Task: estimate the DFT (PBE) result for the TiGeSb(100) surface in P4/nmm (9.2 Å film).
Answer: density of states within about 0.2 eV of the Fermi level 0.711 states/eV per atom

Q: What does DFT (PBEsol) give for the ordered Sn0.25Si0.25Ge0.5(11-20) surface in P3m1 (4.1 Å film, hydrogen-capped)?
A: The ionization energy is 5.4 eV.

As measured, bulk Sb2SeTe2 (R-3m) has a band gap of 0.34 eV (296 K, optical transmission).
Q: What does DFT-LDA give for an atomically thin sheet of Sb2SeTe2 in R3m (3 layers) (remark: doubtful: the gap is so narrow that the bands may be crossed or inverted)?
A: The computed band gap is 0.1 eV.

Q: What does DFT (PBE) give for PdPtSe2S2 in P-1 (remark: doubtful: it includes the strain energy of another functional's geometry)?
A: The energy of mixing from PdSeS and PtSeS in the P21/c structure is -2.521 meV/atom.

In experiments on MgMnO3 (R-3), the ordered moment is 2.527 μB (for Mn, 3 K, powder neutron diffraction).
Q: What does DFT (PBEsol) give for MgMnO3 ilmenite?
A: The largest spin moment on one atom is 2.370 μB.

Task: estimate the DFT (PBEsol) result for calcium fluoride in I4/mmm (under +1.5% of biaxial strain in the (001) plane).
Answer: lattice constant a 3.895 Å and lattice constant c 5.381 Å

Q: What does HSEsol give for the (010) surface of Ge2SSe in Cm (3.8 Å film)?
A: The electron affinity is 3.8 eV.

In the lab, CdS (F-43m) shows a volume of 24.81 Å³/atom (diffraction).
Q: What does PET-OMat-S (machine-learned potential) give for rock-salt CdS in Fm-3m?
A: The volume is 21 Å³/atom.

Task: estimate the DFT (PBE) result for zinc-blende aluminum nitride.
Answer: mean electron mass 0.37 m_e

Q: What does DFT (PBEsol) give for FeCuCo2Mn2Ni2 in P4mm (remark: doubtful: it includes the strain energy of another functional's geometry)?
A: The energy of mixing from FeCoMnNi and CuCoMnNi in the P4mm structure is -2.983 meV/atom.

Task: estimate the DFT (PBE) result for AuNiSb2 in P-3m1.
Answer: volume 21 Å³/atom

Task: estimate the r2SCAN+D4 result for ordered Al0.5Ga0.5Te0.5Se0.5 in P3m1.
Answer: energy of formation -0.6 eV/atom

Q: What does DFT-LDA give for Rb2BiSbAl2O7 in P3m1?
A: The mean electron mass is 0.75 m_e.

Q: What does HSEsol give for neutral antisite Ga on the In sublattice in ordered In0.5Ga0.5P0.5As0.5 in P3m1 (36-atom cell)?
A: The computed widest gap near the Fermi level is 0.757 eV and the computed gap between filled and empty levels is 0.757 eV.

Q: What does MACE-MPA-0 (machine-learned potential) give for CoCuTe4 in P21/c?
A: The shear modulus (Hill average) is 39.02 GPa, the Young's modulus (Hill average) is 97.24 GPa, the Poisson's ratio (Hill average) is 0.246, the longitudinal speed of sound in a polycrystal is 3.861 km/s, the transverse speed of sound in a polycrystal is 2.240 km/s and the elastic Debye temperature is 262.1 K.

Task: estimate the HSE06@PBE result for the chalcopyrite silver thiogallate(110) surface in I-42d (6.1 Å film).
Answer: electron affinity 3.7 eV